At the PBE level, Al2GaRu2Pt [Cmmm, no. 65] (under 10 GPa pressure) shows a volume of 13.3 Å³ per atom. According to PBEsol, NiAgIn [P63/mmc] (on the lattice of NiCuIn) has a net moment of 0.00 μB per atom. At the r²SCAN level, perovskite-type rubidium niobate [Amm2, no. 38] shows a calculated band gap of 2.59 eV. According to PBEsol+D3(BJ), Cu5Li3O4 [C2, no. 5] has a calculated smallest direct gap of 1.394 eV. At the SCAN level, ZrAl2MgO6 [P4/mmm, no. 123] (remark: doubtful) shows a hole mass (harmonic mean over directions) of 1.630 m_e. At the PBE level, CuAuSn [I4/mmm] (-1.5% biaxial strain in the (110) plane) shows a volume of 18.5 Å³ per atom. According to PBE, a freestanding sheet of ZnPbSe2 (under an in-plane biaxial strain of +3%) (remark: doubtful) has an electron affinity of 5.49 eV. According to HSE06@PBE, a freestanding sheet of Sn3HfS8 has an ionization potential of 7.23 eV. At the PET-OMAD-S+D3(BJ) (machine-learned potential) level, cubic perovskite STO (remark: without LO-TO splitting) shows a top optical phonon of 543 cm⁻¹. Experiment gives SrTiO3 (Pm-3m) a highest zone-centre phonon of 546.1 cm⁻¹ (cubic perovskite, single crystal, 300 K, FTIR reflectivity). According to PBE, AlSn2 [I4/mmm, no. 139] (uniaxially strained by -3% along [110]) (remark: doubtful) has an energy relative to the unstrained cell of -2.921 meV/atom. According to PBEsol, Al2In2AsSb3 [Pmm2, no. 25] (biaxial ε_∥ = -0.8%, (100) plane) has a lowest optical phonon at the zone centre (negative if imaginary) of 35.83 cm⁻¹. At the WC level, a freestanding sheet of CdSnSeTe shows a density of states within about 0.2 eV of the Fermi level of 0.236 states/eV per atom. According to MEAM (force field), CuCo5 [P-6m2, no. 187] (remark: without LO-TO splitting) has a top optical phonon of 267 cm⁻¹. At the PBEsol level, 2H-gallium phosphide shows a mean electron mass of 0.18 electron masses. Experimentally, GaP (F-43m) has an electron mass of 0.35 m_e (298 K). At the PBE level, TiZrBa2O6 [Fm-3m, no. 225] (under 10 GPa pressure) (remark: without LO-TO splitting) shows a top optical phonon of 817 cm⁻¹. According to LDA, indium phosphide (biaxial ε_∥ = +2%, (001) plane) has a volume of 25.5 Å³ per atom. In the lab, unstrained InP (F-43m) shows a volume of 25.03 Å³/atom (diffraction). At the PET-OMat-S (machine-learned potential) level, C15b Ni5Zr shows a volume of 12.4 Å³ per atom. According to PET-OMat-S (machine-learned potential), Ga2Ni3Ti3B [Amm2, no. 38] has an energy of formation of -0.34 eV per atom. At the rev-vdW-DF2 level, ZrPbNAs [P3m1, no. 156] (under 4 GPa pressure) shows a change in volume of -5.255 %. According to PBEsol, V4SnGe5 [I-4, no. 82] has an energy of formation of 0.15 eV per atom. At the PET-OMAD-S (machine-learned potential) level, ZnHgSe2 [R3m, no. 160] shows a volume of 25.4 Å³ per atom. According to LDA, VWS4 [P-6m2, no. 187] has a density of states within about 0.2 eV of the Fermi level of 0.490 states/eV per atom and a largest spin moment on one atom of 0.000 μB. According to PBEsol, Sr2ScTaO6 [C2/c] (+1.5% biaxial strain in the (001) plane, other dimensions held) has a mean distance to the nearest neighbour of 2.129 Å, a shortest distance from Sc to its first shell of neighbours of 2.087 Å and a longest distance from Sc to its first shell of neighbours of 2.120 Å. At the PET-OMAD-S (machine-learned potential) level, ZnCd5S5Se [P3m1, no. 156] shows an energy of formation of -0.63 eV per atom. At the CHGNet 0.3.0 (machine-learned potential) level, WCoP [Pnma, no. 62] (uniaxially strained by +1% along [010]) (remark: doubtful: it relaxed to a cell whose proportions differ from the given one's by over 8%) shows an energy relative to the unstrained cell of 0.163 meV/atom and a uniaxial stress, positive in tension of 0.435 GPa. According to PBEsol, cubic PbHfO3 [Pm-3m] (at 8 GPa) has a lattice constant a of 4.052 Å, a density of 10.82 g/cm³, a mean distance to the nearest neighbour of 2.194 Å, a shortest distance from O to its first shell of neighbours of 2.026 Å, a longest distance from O to its first shell of neighbours of 2.026 Å and a change in volume of -3.951 %. According to PBE+D3(BJ), NaCl-type lithium bromide has a bulk modulus of 32 GPa. Experiment gives it a bulk modulus of 23.8 GPa. According to PET-MAD-S 1.6 (machine-learned potential), Pb2SnTiO6 [Fm-3m] (-1.5% biaxial strain in the (001) plane) has a volume of 12.6 Å³ per atom. According to LDA, AlInN2 [P3m1, no. 156] has a bulk modulus of 164 GPa. According to PBE, GaInCu2O4 [P-3m1, no. 164] has a lattice constant a of 3.190 Å, a lattice constant c of 11.68 Å, a density of 6.064 g/cm³, a mean distance to the nearest neighbour of 1.927 Å, a shortest distance from O to its first shell of neighbours of 1.861 Å and a longest distance from O to its first shell of neighbours of 2.078 Å. At the r²SCAN level, TaPb2LaO6 [Pmm2, no. 25] (remark: doubtful) shows a hole mass (harmonic mean over directions) of 0.987 m_e. According to r²SCAN, GaScN2 [R-3m, no. 166] has a volume of 10.4 Å³ per atom.